Simulation summary

rev-vdW-DF2 predicts that Mo<sub>3</sub>ReV<sub>4</sub> in Fmmm, orthorhombic has a DOS within ~0.2 eV of E<sub>F</sub> of 0.651 states/eV per atom. r2SCAN+D3(BJ)-ATM gives TaPt8 in I4/mmm (-0.8% uniaxial strain along [100]) an atomic volume of 15 Å^3/atom. DFT-PBEsol gives AuNa in Cmcm, orthorhombic a DOS within ~0.2 eV of E<sub>F</sub> of 0.244 states/eV per atom and a ⟨v<sub>F</sub>⟩ of 10.90 10⁵ m/s. DFT-PBEsol predicts that GaZnCa<sub>2</sub> in Fm-3m, cubic has an E<sub>f</sub> of -0.3 eV atom⁻¹. DFT-PBEsol gives MgNi<sub>2</sub>CoC in P4/mmm, tetragonal a calculated density of 6.670 g cm⁻³, a mean nearest-neighbour distance of 2.023 Å, an average bond length from Co to its 2 closest atoms of 1.841 Å and an average bond length from Ni to its 2 closest atoms of 1.896 Å. DFT-r2SCAN predicts that Cd2HgSe2Te in P3m1 (remark: without LO-TO splitting) has a highest optical phonon frequency at Γ of 177 cm-1. As measured, unstrained CsNO3 (P31) has a volume of 17.70 Å³/atom (diffraction). SOGGA predicts that CsNO<sub>3</sub> in Pmmn, orthorhombic (under biaxial strain of +2% in the (100) plane) has an atomic volume of 18 Å^3/atom. DFT-r2SCAN predicts that CrW<sub>3</sub> in Pm-3n, cubic has a polycrystalline shear modulus in the Voigt-Reuss-Hill approximation of 147.5 GPa, a Hill-averaged Young's modulus of 381.6 GPa, a second-order elastic constant C<sub>11</sub> of 636.1 GPa, a second-order elastic constant C<sub>12</sub> of 144.7 GPa, a second-order elastic constant C<sub>44</sub> of 103.4 GPa and a Poisson's ratio ν<sub>H</sub> in the Hill approximation of 0.294. PET-OMat-S (machine-learned potential) gives Al<sub>2</sub>GaN<sub>3</sub> in P-3m1, trigonal (P = 8 GPa) an atomic volume of 9 Å^3/atom. DFT-HSE06 gives InY<sub>2</sub>MgO in P4/mmm, tetragonal an atomic volume of 22 Å^3/atom. PET-OMat-S (machine-learned potential) predicts that YScInN3 in I4mm (+1.6% biaxial strain in the (001) plane) has an atomic volume of 13 Å^3/atom. MACE-MPA-0 (machine-learned potential) predicts that LaPd4Zn in Cmmm (remark: without LO-TO splitting) has a highest optical phonon frequency at Γ of 220 cm-1. PET-OMat-S (machine-learned potential) predicts that Al3P2As in P3m1 (+2.25% biaxial strain in the (0001) plane) has an atomic volume of 22 Å^3/atom. HSE06+D3(BJ) predicts that TaWV2S8 in Pmm2 (+1.6% biaxial strain in the (010) plane) has a net magnetic moment μ of 0.2 μB per atom. PET-MAD-S 1.6 (machine-learned potential) predicts that Tl<sub>3</sub>AsSe<sub>3</sub> in R3m, rhombohedral (P = 1 GPa) (remark: without LO-TO splitting) has a highest optical phonon frequency at Γ of 237 cm-1. DFT-PBEsol predicts that K<sub>4</sub>SeTe in P4/mmm, tetragonal has a second-order elastic constant C<sub>33</sub> of 27.51 GPa, a second-order elastic constant C<sub>44</sub> of 7.15 GPa, a Poisson's ratio ν<sub>H</sub> in the Hill approximation of 0.289, an isotropic aggregate V<sub>P</sub> of 3.231 km/s, a polycrystalline transverse sound velocity of 1.761 km/s and an elastic-constant Debye temperature T<sub>D</sub> of 170.4 K. DFT-PBEsol predicts that Ni<sub>2</sub>BaSi<sub>2</sub>O<sub>7</sub> in I4/mmm, tetragonal (remark: not the ground state) has a DOS within ~0.4 eV of E<sub>F</sub> of 0.310 states/eV per atom, a spin polarization near E<sub>F</sub> of -2.16 % and a maximum local spin moment of 1.543 μB. DFT-r2SCAN gives ZnLuCa in I4mm, tetragonal a calculated density of 5.812 g cm⁻³, a mean nearest-neighbour distance of 3.023 Å, an a of 3.533 Å, a lattice parameter c of 12.84 Å and a ⟨d<sub>NN</sub>⟩ (Lu site, 4-fold coordination) of 2.941 Å. PET-MAD-S 1.6 (machine-learned potential) gives Zn<sub>3</sub>YCa<sub>2</sub> in P4/mmm, tetragonal a polycrystalline shear modulus in the Voigt-Reuss-Hill approximation of 28.73 GPa, a Hill-averaged Young's modulus of 70.65 GPa, a second-order elastic constant C<sub>11</sub> of 73.93 GPa, a second-order elastic constant C<sub>12</sub> of 29.78 GPa, a second-order elastic constant C<sub>13</sub> of 28.03 GPa and a second-order elastic constant C<sub>33</sub> of 72.40 GPa. DFT-HSE06 gives La2Zn3Hg3Si2 in C2 an atomic volume of 21 Å^3/atom. r2SCAN+rVV10 gives HfVS<sub>3</sub>Se in P3m1, trigonal a net magnetic moment μ of 0.2 μB per atom. DFT-HSE06 gives Al<sub>2</sub>InRe in I4/mmm, tetragonal a DOS within ~0.2 eV of E<sub>F</sub> of 0.226 states/eV per atom, a ⟨v<sub>F</sub>⟩ of 5.159 10⁵ m/s, a polycrystalline shear modulus in the Voigt-Reuss-Hill approximation of 65.70 GPa, a Hill-averaged Young's modulus of 172.6 GPa, a second-order elastic constant C<sub>11</sub> of 215.9 GPa and a second-order elastic constant C<sub>12</sub> of 168.9 GPa. DFT-HSE06 gives BiCa in P6<sub>3</sub>/mmc, hexagonal (+1.6% biaxial (0001) strain at constant perpendicular cell length) an average in-plane stress (σ<sub>xx</sub> + σ<sub>yy</sub>)/2 (tensile > 0) of 1.359 GPa. DFT (LDA) gives AgZnAu<sub>10</sub> in C2/m, monoclinic a DOS within ~0.4 eV of E<sub>F</sub> of 0.277 states/eV per atom.